WGeSi in Fdd2 by r2SCAN → density of states within about 0.2 eV of the Fermi energy 0.374 states/eV per atom
AlBNAs in Pmm2, at 12 GPa by LDA → density of states within about 0.2 eV of the Fermi energy 0.176 states/eV per atom, average Fermi velocity 8.658 10⁵ m/s
HfZrNbN3 in I4mm, +1.6% biaxial strain in the (001) plane by PBEsol → density of states within about 0.2 eV of the Fermi energy 0.370 states/eV per atom, strain energy 11.88 meV atom⁻¹, avg. in-plane stress (+ = tension) 10.48 GPa
K2AgF4 in I4/mmm, +0.75% biaxial strain in the (110) plane by r2SCAN → density of states within about 0.2 eV of the Fermi energy 0.350 states/eV per atom, strain energy 0.150 meV atom⁻¹, avg. in-plane stress (+ = tension) 0.373 GPa
Ca4Cu2PbBi in R-3m by r2SCAN+rVV10 (remark: doubtful) → density of states within about 0.2 eV of the Fermi energy 0.257 states/eV per atom
TeCrO6 in Amm2, on the lattice of WCrO6 by rev-vdW-DF2 → density of states within about 0.2 eV of the Fermi energy 0.235 states/eV per atom
Ni2HgSi in P4/mmm, at 8 GPa by LDA → density of states within about 0.2 eV of the Fermi energy 0.340 states/eV per atom, average Fermi velocity 6.342 10⁵ m/s
CrMnSeTe in P3m1, on the lattice of CrFeSeTe by PW91 → density of states within about 0.2 eV of the Fermi energy 0.852 states/eV per atom, average Fermi velocity 2.656 10⁵ m/s, electron spin polarization in an energy window around EF -14.55 %, largest atomic spin magnetic moment 3.097 μB
Hf2Zr2N3 in R3m, -2.25% biaxial strain in the (10-10) plane by PBE → density of states within about 0.2 eV of the Fermi energy 0.512 states/eV per atom, strain energy 15.40 meV atom⁻¹, avg. in-plane stress (+ = tension) -9.520 GPa
Sr2RuTiO6 in P4/mmm, -0.8% biaxial strain in the (001) plane by PBE → density of states within about 0.2 eV of the Fermi energy 0.339 states/eV per atom, electron spin polarization in an energy window around EF 23.32 %, strain energy 1.967 meV atom⁻¹, avg. in-plane stress (+ = tension) -3.050 GPa
TiNb in R-3m by LDA → density of states within about 0.2 eV of the Fermi energy 1.606 states/eV per atom, average Fermi velocity 4.047 10⁵ m/s
CsMn2P2 in I4/mmm by WC (remark: doubtful: the run may have ended in a false, metastable or unconverged electronic or spin state) → density of states within about 0.2 eV of the Fermi energy 0.684 states/eV per atom, electron spin polarization in an energy window around EF -66.69 %, largest atomic spin magnetic moment 1.751 μB [experimental value: ordered moment 2.94 μB (for Mn, 3.5 K, neutron powder diffraction)]
ZrCdH3 in Cmcm by PBEsol → density of states within about 0.2 eV of the Fermi energy 0.250 states/eV per atom
ZrMoN2 in R-3m by PBEsol → density of states within about 0.2 eV of the Fermi energy 0.543 states/eV per atom, average Fermi velocity 4.818 10⁵ m/s
rock-salt CdTe, -4.5% biaxial strain in the (001) plane by PBEsol → density of states within about 0.2 eV of the Fermi energy 0.330 states/eV per atom, average Fermi velocity 7.107 10⁵ m/s, strain energy 46.72 meV atom⁻¹, avg. in-plane stress (+ = tension) -6.892 GPa
PbSiGe2 in P3m1, -3% biaxial strain in the (11-20) plane by r2SCAN+D3(BJ) → density of states within about 0.2 eV of the Fermi energy 0.149 states/eV per atom